formula & symmetry & case & method & remark & result & lab value \\
\hline
CoFeB$_2$ & I$\bar{4}$m2 & Cu on the Co site, doped with 12.5% copper & GGA-PBEsol & - & unit-cell parameter a 2.912 Å; lattice parameter c 14.58 Å; average distance from the impurity site to the 7 nearest atoms 2.178 Å; relative change in volume per atom 0.359 % & - \\
Sn$_3$Ge$_3$N$_8$ & R$\bar{3}$m & neutral N self-interstitial, supercell of 28 atoms & GGA-PBEsol & doubtful & cell spin magnetic moment 0.154 μB; maximum local spin moment 0.050 μB & - \\
Sn$_3$MgO$_4$ & Pmm2 & 2D slab, 1L nanosheet & rev-vdW-DF2 & - & cleavage energy 0.31 J m-2 & - \\
AlNbTiC & P$\bar{3}$m1 & Mo on the Ti site, 1 of 8 replaced & GGA-PBEsol & - & mean density of states in a window of roughly ±0.4 eV centred on E$_F$ 0.367 states/eV per atom & - \\
NaGaSi2O6 & C2/c & - & GGA-PBE & - & calculated electronic band gap 4.35 eV & - \\
ZrHfS$_3$Se & P3m1 & neutral S vacancy (site 1 of 3), 24-atom host supercell, chemical potentials taken from the elemental phases & MACE-MPA-0+D3(BJ) (machine-learned potential) & - & formation enthalpy 3.81 eV & - \\
AlZr$_3$ & Pm$\bar{3}$m & (111) surface, 7.6 Å thick layer & DFT-LDA & - & mean density of states in a window of roughly ±0.2 eV centred on E$_F$ 1.814 states/eV per atom & - \\
YZnAsO & P4/nmm & - & DFT-LDA & - & calculated electronic band gap 1.22 eV & band gap = 1.9 eV (optical) \\
BiSb$_5$Te$_6$ & P3m1 & Pb on the Sb site (site 3 of 5), 1 of 15 replaced & PET-OMAD-S+D3(BJ) (machine-learned potential) & - & substitution energy -0.40 eV & - \\
alpha-germanium monoselenide & Pnma & 2D slab, thickness of 2 layers & rev-vdW-DF2 & - & ⟨d$_{NN}$⟩ 2.553 Å; thickness d from the bottommost to the topmost atom 8.121 Å; mean interlayer d-spacing 5.548 Å & - \\
RuCu$_3$ & Pm$\bar{3}$m & - & DFT-LDA & - & mean density of states in a window of roughly ±0.4 eV centred on E$_F$ 1.008 states/eV per atom & - \\
InCu$_2$AlO$_4$ & P$\bar{3}$m1 & - & HSE & - & calculated electronic band gap 1.96 eV & - \\
TaTiCN & R3m & - & GGA-PBE & doubtful: it includes the strain energy of another functional's geometry & enthalpy of formation -1.18 eV/atom & - \\
W3S4Se2 & Cm & sheet, 2 layers & rev-vdW-DF2 & doubtful & E$_{vac}$ − E$_{CBM}$ 3.66 eV & - \\
SrBiTe2F & - & neutral F vacancy in a sheet, 20-atom cell & r²SCAN & doubtful: the moment doesn't fit the electron count, so bands are partly filled on this k-mesh & calculated largest spacing between adjacent energy levels near the Fermi level 0.598 eV; calculated electronic gap between occupied and empty levels 0.000 eV & - \\
Al & Fm-3m & (001) surface, 6.0 Å film & GGA-PBEsol & doubtful: it includes the strain energy of another functional's geometry & surface energy per unit area 1.05 J m-2 & Al (Fm-3m): mean surface energy = 0.98 J/m² (solid-vapor surface) \\
Ge$_2$SiN$_4$ & Cc & - & GGA-PBE & - & G$_H$ 113.5 GPa; Hill-averaged Young's modulus 287.5 GPa & - \\
chromium monophosphide & - & (100) slab, approximately 8 Å thick, with Sb on the outermost P sites & r²SCAN & doubtful & work function Φ 4.42 eV & - \\
NiPtMnFe$_3$ & P4mm & (110) surface, 5.4 Å thick layer & BLYP & - & mean density of states in a window of roughly ±0.2 eV centred on E$_F$ 1.154 states/eV per atom; spin polarization near the Fermi level -48.23 %; maximum local spin moment 3.785 μB & - \\
delta-MoN & P63mc & - & DFT-LDA & - & mean density of states in a window of roughly ±0.4 eV centred on E$_F$ 0.391 states/eV per atom & - \\
BiCu & P6$_3$/mmc & Si on the Bi site, 1 of 16 replaced & GGA-PBEsol & - & unit-cell parameter a 4.303 Å; lattice parameter c 5.083 Å; average distance from the impurity site to the 6 nearest atoms 2.540 Å; relative change in volume per atom -2.013 % & - \\
Al$_2$Mg & P$\bar{3}$m1 & (0001) surface, 7.2 Å thick layer & DFT-LDA & doubtful: it includes the strain energy of another functional's geometry & surface energy per unit area 1.07 J m-2 & - \\
SnRbCsCl$_6$ & F$\bar{4}$3m & - & GGA-PBE & - & compression modulus 9 GPa & - \\
AlInN$_2$ & Pmn2$_1$ & neutral Al on the In site, 32-atom host supercell, chemical potentials taken from the elemental phases & r2SCAN+D4 & doubtful: it includes the strain energy of another functional's geometry & formation enthalpy -2.72 eV & - \\
Cu$_2$BaPAs & I4mm & Sb on the As site, 1 of 5 replaced & DFT-LDA & doubtful: it includes the strain energy of another functional's geometry & substitution energy 0.37 eV & - \\
Zn$_3$Mg$_4$O$_7$ & C2/m & (100) surface, 9.5 Å thick layer & revPBE & doubtful: it includes the strain energy of another functional's geometry & surface energy per unit area 0.96 J m-2 & - \\
diaspore-type ScHO$_2$ & - & (010) surface, 6.5 Å thick layer & DFT-LDA & doubtful: it includes the strain energy of another functional's geometry & surface energy per unit area 1.44 J m-2 & - \\
AlCuNi & I4mm & - & GGA-PBEsol & - & enthalpy of formation -0.35 eV/atom & - \\
SnZnS$_2$ & R3m & 2D slab, thickness of 2 layers & GLLB-SC & - & calculated smallest direct gap 2.699 eV & - \\
filled skutterudite Fe$_4$LaP$_{12}$ & - & neutral P vacancy, 34-atom host supercell, chemical potentials taken from the elemental phases & DFT-LDA & doubtful: it includes the strain energy of another functional's geometry & formation enthalpy 3.45 eV & - \\
In$_4$Al$_4$Sb$_7$As & Fmm2 & - & PBEsol0 & doubtful: it includes the strain energy of another functional's geometry & energy relative to the composition-weighted average of In$_8$Sb$_7$As and Al$_8$Sb$_7$As in their Fmm2 forms 6.235 meV per atom & - \\
Ga$_3$As$_2$Sb & I$\bar{4}$m2 & (100) surface, 4.1 Å thick layer & GGA-PBEsol & - & IP 4.90 eV & - \\